Calculated properties

| compound | space group | case | method | remark | result | experimental value |
|---|---|---|---|---|---|---|
| LiF | Fm-3m | - | PBE | - | V/N 8.4 Å³/atom | volume = 8.17 Å³/atom (diffraction) |
| Na2PtC2 | P-3m1 | - | PBE | - | electron effective mass m* 0.14 m₀ | - |
| Ga2AlAs3 | Imm2 | -0.75% biaxial strain in the (001) plane | GFN1-xTB (tight binding) | - | E_strained − E_unstrained 0.700 meV atom⁻¹; half-trace of the in-plane stress tensor (compression negative) -0.649 GPa | - |
| Pb2SiN4 | Cc | - | PBE | doubtful | density of electronic states g(E) within roughly 0.4 eV on either side of the Fermi level 0.074 states/eV per atom | - |
| Pb2WO5 | C2/m | - | r2SCAN | - | theoretical density 7.977 g/cm^3; average nearest-neighbour interatomic distance 1.979 Å; lattice parameter a 14.28 Å; cell length b 5.834 Å; unit-cell parameter c 7.382 Å; cell angle beta (conventional cell) 113.3 deg | a = 14.213, b = 5.801, c = 7.348 Å (single crystal, 297 K, single-crystal X-ray diffraction, on the paper's own axes) |
| Mn3IrP | P-4m2 | - | HSE06 | - | maximum spin magnetic moment on a single atom 4.100 Bohr magnetons | - |
| RbAgAu6S4 | Cm | +1% uniaxial strain along [010] | PBE | - | mean ε_trans -0.240 % | - |
| Ge2TeSe | Pmc21 | - | rev-vdW-DF2 | - | calculated band gap Eg 0.38 eV | - |
| TiVGe4 | F222 | -2.4% biaxial strain in the (001) plane | LDA | - | calculated band gap Eg 0.00 eV | - |
| Ge2ZrHfO6 | P4/mmm | - | SevenNet-l3i5 (machine-learned potential) | - | V/N 13.9 Å³/atom | - |
| Ni2Cu5 | C2/m | +1.2% biaxial strain in the (001) plane | EAM (force field) | - | E_strained − E_unstrained 1.946 meV atom⁻¹; half-trace of the in-plane stress tensor (compression negative) 2.146 GPa | - |
| CaAgCoAs2 | I-4m2 | -1.5% biaxial strain in the (001) plane | PBE | - | lattice parameter a 4.121 Å; unit-cell parameter c 11.23 Å; theoretical density 6.210 g/cm^3; average nearest-neighbour interatomic distance 2.672 Å; shortest Co–X distance (X in the first shell) 2.540 Å; maximum first-shell bond length around cobalt 2.540 Å | - |